DFT results

tetragonal KLi2SbSe4 [I-42m], (100) surface plane, film thickness 3.5 Å by HSE12 -> electron affinity 3.40 eV
tetragonal Ti-Mo-Rh compound Ti2Mo2Rh [I4/mmm], (110) surface plane, film thickness 6.6 Å by r2SCAN+SOC (remark: doubtful: it includes the strain energy of another functional's geometry) -> surface energy 2.63 J/m2
Mg2Rh [I4/mmm], (110) surface, 11.2 Å film by rVV10 (remark: doubtful: it includes the strain energy of another functional's geometry) -> surface energy 1.42 J/m2
γ′-Ni3Al by r²SCAN -> density of states within about 0.4 eV of the Fermi level 0.623 states/eV per atom, spin polarisation near the Fermi level -50.69 %, largest spin moment on one atom 0.326 μB; vs lab value: ordered moment = 0.075 μB (cubic Cu3Au type (L1_2), for Ni, magnetisation)
tetragonal Y-Rh-Zn compound YRh2Zn4 [P42/mnm], (100) surface plane, film thickness 7.4 Å by r²SCAN -> surface energy 1.60 J/m2
monoclinic TaW3SSe7 [Cm], Vac_Se^{0} (site 2 of 7), 24-atom simulation cell by TASK (remark: doubtful: the average over energy may be far from the value at the Fermi level itself, and can even change the other way) -> density of states within about 0.4 eV of the Fermi level 0.082 states/eV per atom
rhombohedral nickel zinc oxide Ni4ZnO8 [R-3m], Li_i^{0}, 26-atom simulation cell by r²SCAN (remark: not the ground state) -> density of states within about 0.4 eV of the Fermi level 0.194 states/eV per atom, spin polarisation near the Fermi level 86.59 %, net spin moment of the cell 5 μB, largest spin moment on one atom 1.556 μB
monoclinic FrAgSnCl4F2 [C2] by GGA-PBEsol -> formation energy -1.54 eV/atom
tetragonal Ru-Co-Al compound Ru2CoAl3 [I4/mmm], Fe_Co, 12.5% Fe doping by GGA-PBEsol -> density of states within about 0.4 eV of the Fermi level 0.675 states/eV per atom, spin polarisation near the Fermi level -9.16 %, net spin moment of the cell 2.527 μB, largest spin moment on one atom 1.901 μB
tetragonal Mg-Mn-Rh compound Mg2MnRh3 [P4/mmm] by PBEsol+DMFT -> largest lasting moment of a d shell in the paramagnet 3.749 μB, largest instantaneous moment of a d shell 3.887 μB
tetragonal Zr-Co-Cu compound ZrCoCu2 [I4/mmm] by DFT-LDA -> density of states within about 0.4 eV of the Fermi level 0.366 states/eV per atom
monoclinic potassium zinc oxide K2Zn3O4 [C2/c], N_O (site 1 of 2), on 1 of 16 sublattice sites by r²SCAN -> net spin moment of the cell 1 μB, largest spin moment on one atom 0.584 μB